Computed values

When unstrained CsSnI2Br (phase not stated) is measured, the optical gap is 1.37 eV (Tauc plot). We ran DFT (PBE) on CsSnI2Br in P4/mmm, no. 123 (+2.4% biaxial strain in the (001) plane) and found that its theoretical band gap Eg is 0.59 eV. When Ta in Fm-3m is calculated with optB88-vdW (remark: doubtful: it includes the strain energy of another functional's geometry), the energy relative to bcc is 249.9 meV/atom. When Pb2Ga in I4/mmm, no. 139 is calculated with MACE-MPA-0 (machine-learned potential), the frequency of the lowest Γ-point optical mode (negative values denote imaginary frequencies) is 27.93 cm^-1. When rhombohedral CsGeBr3 is calculated with DFT (PBEsol) (remark: doubtful), the mean radius of the first coordination shell around the bromine site is 2.616 angstrom. We ran PET-OMat-S+D3(BJ) (machine-learned potential) on W2SeTe3 in P-3m1, no. 164 (P-3m1 order with 5% unlike pairs) and found that its relative energy vs. the P3m1 ordering with 20% heteroatomic pairs is 1.711 meV/atom. When Bi2O2S in I4/mmm (on the lattice of Bi2O2Se) is calculated with DFT (PBE), the theoretical lowest direct bandgap is 1.573 eV. When a 2D sheet of WMoO6 (+0.75% biaxial strain in its plane) is calculated with RPBE (remark: doubtful), the work function Φ is 7.69 eV. When thenardite (Na2SO4) in Fddd (+3% biaxial strain in the (001) plane) is calculated with rSCAN, the electron effective mass m* is 0.53 m0. We ran rev-vdW-DF2 on Ga2B2AsSb3 in Pm, no. 6 and found that its average volume per atom is 22.9 Å3/atom. When Ga4AlAsPSb3 in Cm, no. 8 (-1.5% uniaxial strain along [001]) is calculated with PBE+D4 (remark: doubtful: it includes the strain energy of another functional's geometry), the energy relative to the unstrained structure is -0.846 meV/atom. We ran MACE-MPA-0 (machine-learned potential) on TaSTe in F-43m, no. 216 and found that its average volume per atom is 25.2 Å3/atom. When HfV2C2Si in P3m1, no. 156 is calculated with AM05, the theoretical band gap Eg is 0.00 eV. In the lab, unstrained Rb2PdC2 (P-3m1) shows a volume of 26.30 Å³/atom (diffraction). We ran DFT (PBE) on Rb2PdC2 in P-3m1 (+0.75% biaxial strain in the (0001) plane) and found that its average volume per atom is 27.7 Å3/atom. When Li7TaO6 in R3, no. 146 is calculated with DFT (PBEsol), the density is 4.220 g/cm³, the mean nearest-neighbor separation is 1.917 angstrom, the lattice parameter a is 5.523 angstrom, the lattice parameter c is 14.55 angstrom and the Ta-site bond length averaged over the 6 nearest neighbours is 2.006 angstrom. When MoSeTe in P-3m1, no. 164 (+1% biaxial strain in the (0001) plane) is calculated with PBE+D3(BJ), the frequency of the lowest Γ-point optical mode (negative values denote imaginary frequencies) is 30.39 cm^-1. When ε-AuSn2 is calculated with DFT (PBE), the density of states within about 0.4 eV of the Fermi energy is 0.395 states/eV per atom. When Ga2PBi in R3m, no. 160 is calculated with DFT (LDA), the density of states within about 0.2 eV of the Fermi energy is 0.129 states/eV per atom. We ran HSE06@PBE on Mo4S3Se5 in Pm, no. 6 and found that its theoretical band gap Eg is 1.19 eV. When 211 MAX phase V2AlC (+1% biaxial strain in the (0001) plane) is calculated with DFT (r2SCAN), the average volume per atom is 12.0 Å3/atom. Experiment gives SrSnO3 (Pnma) a volume of 13.13 Å³/atom (diffraction). When cubic perovskite SrSnO3 is calculated with SevenNet-l3i5 (machine-learned potential), the average volume per atom is 13.9 Å3/atom. We ran PBE0 on InScN2 in P3m1, no. 156 (on the lattice of InGaN2) and found that its theoretical lowest direct bandgap is 3.585 eV. When PbHgS2 in R-3m is calculated with DFT (LDA), the frequency of the lowest Γ-point optical mode (negative values denote imaginary frequencies) is 67.11 cm^-1. We ran PBE+D3 on CaLa2Cu2O6 in I4/mmm, no. 139 and found that its E_form is -2.34 eV per atom. We ran PET-OMAD-S+D3(BJ) (machine-learned potential) on In2Al2S5O in C2, no. 5 (+2% uniaxial strain along [100]) and found that its energy relative to the unstrained structure is 2.027 meV/atom and its uniaxial stress σ (positive in tension) is 1.909 GPa. When Al3NP2 in I-4m2, no. 119 is calculated with PW91, the E_form is -0.75 eV per atom. We ran LAK on NbCr2MoP4 in Pm, no. 6 (at 6 GPa) and found that its net spin moment is 0.39 Bohr magnetons per atom. When Cu2MnSnS4 in I-4, no. 82 is calculated with DFT (PBE) (remark: doubtful), the density of states within about 0.2 eV of the Fermi energy is 0.069 states/eV per atom and the spin polarisation in the vicinity of the Fermi level is 1.48 %. When BaInBO3F2 in P-62c, no. 190 is calculated with DFT (PBEsol) (remark: doubtful), the orientationally averaged effective hole mass (harmonic average) is 2.769 m0. In experiments on CdTe (P63mc), the band gap is 1.47 eV (film, UV-Vis absorption). We ran hybrid DFT (HSE06) on wurtzite CdTe in P63mc, no. 186 and found that its theoretical band gap Eg is 1.21 eV. When TiSiN2O in Cc (+1.2% biaxial strain in the (010) plane) is calculated with B3LYP, the theoretical lowest direct bandgap is 4.048 eV. We ran DFT (PBEsol) on RbTi2PCl6 in P4/mmm, no. 123 (on the lattice of RbZr2PCl6) and found that its mean nearest-neighbor separation is 2.671 angstrom and its Ti-site bond length averaged over the 6 nearest neighbours is 2.500 angstrom. When HfSi in Cmmm, no. 65 is calculated with DFT (LDA), the density of states within about 0.2 eV of the Fermi energy is 0.473 states/eV per atom.